First-principles data

β-Ga2Se3 [Cc], +1% uniaxial strain along [010], other dimensions held by DFT (PBEsol) -> ΔE vs. the undeformed cell 0.261 meV/atom, uniaxial normal stress (compression negative) 0.541 GPa
Mg3Y2CuAu [C2, no. 5], C2 order by DFT (PBEsol) -> volume per atom 22.6 Å3/atom
C8H8O2Te2 [P-1, no. 2], +0.5% biaxial strain in the (001) plane by rVV10 -> volume per atom 11.6 Å3/atom
YAgCuSn [F-43m, no. 216] by WC -> volume per atom 19.2 Å3/atom
K2NiPbO4 [P2/m, no. 10] by HSE06 hybrid DFT -> volume per atom 14.0 Å3/atom
Rb2KAs [P6_3/mmc, no. 194] by MACE-MPA-0 (machine-learned potential) (remark: without LO-TO splitting) -> highest phonon wavenumber at q = 0 (without LO–TO splitting) 125 cm⁻¹
carbon dioxide (CO2) [Pbcn, no. 60], at 1.5 GPa by SCAN0 -> calculated bandgap 9.49 eV
quaternary Heusler MnFeCoGa [F-43m, no. 216], +0.75% biaxial strain in the (001) plane by DFT (PBEsol) -> volume per atom 11.1 Å3/atom
zirconium(IV) oxide (ZrO2) [P3_121, no. 152] by PET-OMat-S (machine-learned potential) -> volume per atom 25.7 Å3/atom; vs observed: ZrO2 (P21/c): volume = 11.72 Å³/atom (diffraction)
Ag3NbSe2Te2 [Fmm2, no. 42], on the lattice of K3NbSe2Te2 by HSE06 hybrid DFT -> nearest-neighbor distance averaged over all atoms 2.617 Å, average distance from the Ag site to its 6 nearest neighbors 3.467 Å
Au8Ag2InGa [C2/m, no. 12], C2/m order by DFT (PBEsol) -> calculated bandgap 0.00 eV
NaBa4Ta3O12 [Im-3m, no. 229], +4.5% shear strain between [110] and [001] by HSEsol+SOC -> calculated minimum direct band gap 4.338 eV
Cr3Ti4 [I4/mmm, no. 139] by PET-OMat-S (machine-learned potential) -> bulk modulus K 129 GPa
C4H8N2O2Se [P-1], +1.5% uniaxial strain along [010] by HSE06+D3 -> volume per atom 10.0 Å3/atom
SrTaAsO6 [P312, no. 149] by MACE-MPA-0 (machine-learned potential) (remark: without LO-TO splitting) -> highest phonon wavenumber at q = 0 (without LO–TO splitting) 732 cm⁻¹
MnAl2TiO6 [R3, no. 146] by MACE-MPA-0 (machine-learned potential) (remark: not the ground state) -> lowest zone-center optical phonon frequency (negative if imaginary) 165.4 cm⁻¹
MgZn2O3 [P3m1, no. 156], +1.2% uniaxial strain along [11-20] by SevenNet-l3i5+D3(BJ) (machine-learned potential) -> volume per atom 12.1 Å3/atom
BaV3O8 [C2/m] by r2SCAN meta-GGA -> net magnetic moment μ 0.08 μ_B/atom
MgCdHg4Zn2Te8 [Cm, no. 8] by r2SCAN meta-GGA -> cell length a 31.02 Å, cell length b 4.551 Å, lattice constant c 7.857 Å, crystallographic density Dx 6.471 g/cm^3, nearest-neighbor distance averaged over all atoms 2.767 Å, conventional unit cell angle β 104.7 degrees
Mg2Cu [P-3m1] by r2SCAN meta-GGA -> crystallographic density Dx 3.393 g/cm^3, nearest-neighbor distance averaged over all atoms 2.733 Å, cell length a 3.027 Å, lattice constant c 13.83 Å, average distance from the Mg site to its 12 nearest neighbors 3.043 Å
Pb4H6Cl10Si4 [P-1], at 4.5 GPa by HSE06+D3(BJ) -> calculated minimum direct band gap 2.293 eV
MgTi2O4 [Fd-3m], -1.2% uniaxial strain along [111] by DFT (PBEsol) -> volume per atom 10.7 Å3/atom
TiNiCu2 [P2_1/m, no. 11] by SG4 -> D(E) averaged from about 0.2 eV below to about 0.2 eV above EF 0.684 states/eV per atom
La3Mg4Tb [P4/mmm] by HSEsol -> D(E) averaged from about 0.2 eV below to about 0.2 eV above EF 0.981 states/eV per atom, spin polarization near EF -24.96 %, largest single-site spin moment (m_max) 6.074 μB